First-principles data

Pb2MnO4 (P42/mbc) (compare: mixture) was studied in RPBE, where its volume in RPBE equals 16.70 Å³ per atom, its formation energy in RPBE equals -1.242 eV per atom and its largest moment on an atom in RPBE equals 2.50 μB. In the lab, Pb2MnO4 (P-421c) shows a volume of 14.98 Å³/atom (diffraction).
Within RPBE, Lu₁₄Si₁₄O₄₇ (Cm) (compare: mixture) is found to have a volume in RPBE of 13.46 Å³ per atom and a formation energy in RPBE of -2.957 eV per atom.
Within RPBE, RuLaSi₂ (Cmcm) (compare: structure) is found to have a volume in RPBE of 19.63 Å³ per atom and a formation energy in RPBE of -0.798 eV per atom.
Ba10Au3I17 (P21/m) (compare: mixture) was studied in RPBE, where its volume in RPBE equals 45.62 Å³ per atom and its formation energy in RPBE equals -1.605 eV per atom.